DFT results

According to PBE+D3(BJ), a sheet of TaS2 (two layers, parallel, S over S) has a work function of 5.06 eV. According to r2SCAN, orthorhombic HfVO4 [Cmmm] (1/1 superlattice) has a highest spin magnetic moment among all atomic sites of 1.021 μ_B. According to GLLB-SC, trigonal MoWS3Se [P3m1] (2/2 superlattice) has an electron effective mass of 0.64 mₑ. At the PET-OMAD-S (machine-learned potential) level, monoclinic ZrNbN2 [C2/m] shows a Hill-averaged shear modulus G_H of 140.8 GPa, a Hill Young's modulus E_H of 358.4 GPa, a highest Γ-point phonon frequency of the simulation cell of 648.0 1/cm, a Poisson's ratio (Voigt–Reuss–Hill average) of 0.272, a polycrystalline longitudinal elastic wave velocity v_l of 7.514 km/s and a polycrystalline transverse sound velocity of 4.203 km/s. At the PET-MAD-S 1.6 (machine-learned potential) level, PdGe [P63/mmc] shows a formation energy of -0.34 eV/atom. According to LDA, orthorhombic PdNiGe2 [Pmn21] has a formation energy of -0.35 eV/atom. According to PBE, A-type Sc2O3 has an electron effective mass of 0.95 mₑ. According to PW91, orthorhombic Ag2AuAs [Cmcm] has a density of states within about 0.4 eV of the Fermi energy of 0.127 states/eV per atom. According to PBEsol, tetragonal NaAgCl2 [P4/mmm] (1/1 superlattice) has a directionally averaged hole effective mass (harmonic mean) of 0.646 mₑ, a Hill-averaged shear modulus G_H of 13.22 GPa, a Hill Young's modulus E_H of 35.84 GPa, a Poisson's ratio (Voigt–Reuss–Hill average) of 0.355, a polycrystalline longitudinal elastic wave velocity v_l of 3.823 km/s and a polycrystalline transverse sound velocity of 1.811 km/s. According to LDA, rutile VO2 [P42/mnm] has a calculated energy gap of 0.00 eV. In experiments on VO2 (monoclinic M1, P21/c), the band gap is 0.6 eV. At the LDA level, monoclinic Mn2Fe2Pt2CoNi [Pc] (2/2 superlattice) shows a spin polarization P close to the Fermi level of -2.56 % and a highest spin magnetic moment among all atomic sites of 2.694 μ_B. At the r²SCAN+rVV10 level, monoclinic HfSn3S8 [Cm] shows a calculated energy gap of 0.45 eV. According to LDA, a freestanding sheet of VSSe (remark: doubtful) has a density of states within about 0.2 eV of the Fermi energy of 0.887 states/eV per atom. According to PBEsol, MoWAl2N4 [P3m1] (1 + 1 superlattice) has a calculated density of 7.308 g/cm3, a ⟨d_NN⟩ of 1.903 Å, a unit cell dimension a of 2.984 Å, a unit-cell parameter c of 11.48 Å, an average distance from W to its 4 nearest neighbors of 2.082 Å and an average distance from Mo to its 4 nearest neighbors of 2.050 Å. At the r2SCAN level, wurtzite AlSb shows a calculated density of 4.179 g/cm3, a ⟨d_NN⟩ of 2.675 Å, a unit cell dimension a of 4.359 Å, a unit-cell parameter c of 7.185 Å and an average distance from Al to its 4 nearest neighbors of 2.678 Å. Measurements on AlSb (zincblende, F-43m) find a density of 4.22 g/cm³. At the PBE level, orthorhombic TiTaW [Imma] shows a calculated energy gap of 0.00 eV. According to LDA, Co2Ir2NiCu3 [P2] (1 + 1 superlattice) has a density of states within about 0.4 eV of the Fermi energy of 1.203 states/eV per atom, a spin polarization P close to the Fermi level of -37.42 % and a highest spin magnetic moment among all atomic sites of 1.573 μ_B. According to LDA, a freestanding sheet of MoS2 has an EA of 4.37 eV. According to vdW-DF-C09, trigonal WVS2Te2 [P3m1] has a magnetization M of 0.12 μB per atom. At the PET-OMat-S+D3(BJ) (machine-learned potential) level, a freestanding sheet of WSSe (bilayer, 180° twist, Se on top of W) shows an interlayer binding energy of the bilayer of 0.549 J/m². At the r²SCAN+D3(BJ) level, a freestanding sheet of BiSbSe2Te (two monolayers in the same orientation, selenium above bismuth) (remark: doubtful) shows an IP of 5.69 eV. According to PET-OMat-S (machine-learned potential), trigonal HfTaZr2Nb2N6 [P3m1] (2/2 superlattice) has a formation energy of -1.38 eV/atom. At the revTPSS level, tetragonal CuAgIn5Sn [P4mm] (1/1 superlattice) shows a calculated energy gap of 0.00 eV. At the PBEsol+D3(BJ) level, a freestanding sheet of InSe (bilayer, 180° twist, Se on top of In) shows an EA of 4.49 eV.